DFT results

DFT-PBE run on orthorhombic PbSnGe2 in Pmm2, -2.4% biaxial strain in (100), no Poisson relaxation finished: density of electronic states g(E) within roughly 0.2 eV on either side of the Fermi level = 0.153 states/eV per atom
hybrid DFT (HSE06) run on cuprite (dicopper oxide), under 6 GPa finished: theoretical Eg = 2.18 eV; vs observed: Cu2O (Pn-3m) at ambient pressure: band gap = 2.17 eV (0 K)
PBE+D3(BJ) run on hexagonal Nb2SSe3 in P-6m2, +1.5% biaxial strain in (0001), no Poisson relaxation finished: mean nearest-neighbor separation = 2.564 Å, smallest first-neighbour distance of selenium = 2.601 Å, maximum first-shell Se–neighbour separation r_max = 2.621 Å
hybrid DFT (HSE06) run on orthorhombic Ga2InAs3 in Imm2, under 0.5 GPa finished: theoretical Eg = 1.00 eV
optB88-vdW run on tetragonal TiAg4S4 in I-42m finished: hole effective mass mh* harmonically averaged over directions = 1.277 m0
HSE06@PBE run on tetragonal Ag4BN2Cl in P4/mmm finished: theoretical Eg = 1.10 eV
DFT-PBE run on orthorhombic Sn2Zn2Au in Ccc2, +0.75% [010] uniaxial strain finished: density of electronic states g(E) within roughly 0.2 eV on either side of the Fermi level = 0.393 states/eV per atom, axial stress under uniaxial loading (tensile positive) = 0.350 GPa
DFT-PBE run on tetragonal Nb2SiC in P4/mmm finished: formation enthalpy = -0.01 eV per atom
DFT-PBEsol run on delafossite CuAlO2 in R-3m finished: volumetric mass density = 5.124 g/cc, mean nearest-neighbor separation = 1.869 Å, unit-cell edge length a = 2.851 Å, c lattice constant = 16.93 Å, mean Al-site bond distance (CN = 6) = 1.908 Å; vs observed: density = 5.104 g/cm³ (rhombohedral, X-ray), a = 2.864, c = 16.95 Å (rhombohedral)
GFN1-xTB (tight binding) run on Al2PAs in P3m1 finished: bulk elastic modulus = 69 GPa
SevenNet-0 (machine-learned potential) run on CdPbSi2O7 in C2 finished: wavenumber of the lowest-lying optical phonon at the Brillouin zone centre (negative if imaginary) = 52.23 1/cm
PET-MAD-S 1.6 (machine-learned potential) run on orthorhombic ScB3N4 in Pmm2 (remark: doubtful: it includes the strain energy of another functional's geometry) finished: formation enthalpy = -0.62 eV per atom
DFT-PBE run on rhombohedral ZrHfSe4 in R-3m finished: density of electronic states g(E) within roughly 0.2 eV on either side of the Fermi level = 0.330 states/eV per atom
DFT-PBEsol run on Sr2ZrTiO6 in I4/m, +1.8% shear strain between [100] and [001] (remark: doubtful) finished: hole effective mass mh* harmonically averaged over directions = 2.029 m0
rVV10 run on orthorhombic PbCoH3 in Cmcm, under 3 GPa finished: theoretical Eg = 0.00 eV
MACE-MPA-0 (machine-learned potential) run on trigonal Sn2CuAu in P-3m1, +2% biaxial strain parallel to (0001) finished: volume = 22.1 Å³ per atom
GFN1-xTB (tight binding) run on hexagonal MoSSe in P-6m2, -0.5% [0001] uniaxial strain (remark: doubtful: it relaxed to a cell whose proportions differ from the given one's by over 8%; without LO-TO splitting) finished: maximum zone-center phonon frequency (no LO-TO splitting) = 390 1/cm; vs observed: MoSSe (Janus 2H-type monolayer, P3m1): highest zone-centre phonon = 441 cm⁻¹ (monolayer, 298 K, Raman)
MACE-MPA-0 (machine-learned potential) run on trigonal Mg6SeTe5 in P3m1, shear strain of +5.4% between the [1-100] and [0001] directions finished: strain energy Es = 3.262 meV atom⁻¹, τ_shear = 0.594 GPa
DFT (r2SCAN) run on rhombohedral NbVCP in R3m finished: volume = 12.7 Å³ per atom
MACE-MPA-0 (machine-learned potential) run on CoAgCu2 in P6/mmm (remark: without LO-TO splitting) finished: maximum zone-center phonon frequency (no LO-TO splitting) = 310 1/cm
PBE+D3 run on orthorhombic Zn3CdSe4 in Pmm2 finished: hole effective mass mh* harmonically averaged over directions = 0.198 m0
DFT (r2SCAN) run on MoW3Se8, sheet, +2% biaxial strain in its plane finished: strain energy Es = 11.34 meV atom⁻¹, average in-plane stress (tensile positive) = 2.826 N/m
DFT-PBE run on SrAs2O6 in P-31m, on the lattice of CaAs2O6 finished: average electron effective mass = 0.47 m0
optB88-vdW run on 4H-zinc(II) sulfide, initially P63mc, polymorph 1 finished: formation enthalpy = -0.95 eV per atom; vs observed: ZnS (zinc blende, F-43m): formation enthalpy = -49.2 kcal/mol (298 K)
LDA+SOC run on MnPSe3 in R-3, at 8 GPa finished: magnetic moment = 0.00 μB/atom
SevenNet-0+D3(BJ) (machine-learned potential) run on cubic BaFCl in F-43m, under 4 GPa (remark: without LO-TO splitting) finished: maximum zone-center phonon frequency (no LO-TO splitting) = 220 1/cm
DFT-PBE run on tetragonal NaInSe in P4/mmm finished: theoretical Eg = 0.00 eV
PBE+D3(BJ) run on monoclinic In2SeS in Cm finished: total energy with respect to the Pm configuration with 50% unlike-atom pairs = 1.198 meV atom⁻¹
MACE-MPA-0 (machine-learned potential) run on tetragonal NbZr2HfO8 in P-4m2, +2% [100] uniaxial strain finished: volume = 11.5 Å³ per atom
BLYP run on hexagonal BiCu2Sb in P-6m2, -1% biaxial strain parallel to (0001) finished: density of electronic states g(E) within roughly 0.2 eV on either side of the Fermi level = 0.458 states/eV per atom, mean magnitude of the group velocity on the Fermi surface = 7.488 10⁵ m/s, strain energy Es = 1.503 meV atom⁻¹, direction-averaged in-plane stress σip (positive for tension) = -1.047 GPa
DFT-PBE run on MnFeTi4O8 in F-43m finished: density of electronic states g(E) within roughly 0.4 eV on either side of the Fermi level = 0.602 states/eV per atom, spin polarisation in the vicinity of the Fermi level = -50.72 %, highest spin magnetic moment among all atomic sites = 3.995 μB
DFT-PBE run on tetragonal Zr2SnCGe2 in I-4m2, -4.5% biaxial strain in (001), no Poisson relaxation finished: theoretical Eg = 0.00 eV